Computed values

linear response in PBEsol run on SnSrP in P4/nmm, no. 129 finished: electron-phonon coupling constant λ = 0.48 [lab value: electron–phonon coupling constant 0.55 (tetragonal CaGaN type, single crystal, by McMillan's formula, heat capacity with inverted McMillan formula)]
linear response in PBEsol run on Al3CuSc3Ge2 in P-62m, no. 189 finished: electron-phonon coupling constant λ = 0.35
linear response in PBEsol run on Rh3InSnSe2 in R-3m finished: electron-phonon coupling constant λ = 0.27
linear response in PBEsol run on MoScC2 in R-3m, no. 166 finished: electron-phonon coupling constant λ = 0.93
linear response in PBEsol run on C11b PdTi2 finished: electron-phonon coupling constant λ = 0.29
linear response in PBEsol run on ZrHfN in P3m1, no. 156 finished: electron-phonon coupling constant λ = 0.71
linear response in PBEsol run on TaTi2N in R-3m, no. 166 finished: electron-phonon coupling constant λ = 0.50
linear response in PBEsol run on SrSn5 in Immm finished: electron-phonon coupling constant λ = 0.74
linear response in PBEsol run on BaGeSi in P3m1, no. 156 finished: electron-phonon coupling constant λ = 0.28
linear response in PBEsol run on HgNb3Ti in I4mm, no. 107 finished: electron-phonon coupling constant λ = 0.98
linear response in PBEsol run on Al2Ba2GeSi in P-6m2, no. 187 finished: electron-phonon coupling constant λ = 0.79
linear response in PBEsol run on SnGaCa2 in Amm2, no. 38 finished: electron-phonon coupling constant λ = 0.21
linear response in PBEsol run on Y4AsS3 in I4/mmm finished: electron-phonon coupling constant λ = 0.46
linear response in r2SCAN run on Tl2Pt in I4/mcm, no. 140 finished: electron-phonon coupling constant λ = 0.79
linear response in PBEsol run on Ru2TaTi in Fm-3m, no. 225 finished: electron-phonon coupling constant λ = 0.83
linear response in PBEsol run on RaBaAu in R3m finished: electron-phonon coupling constant λ = 0.33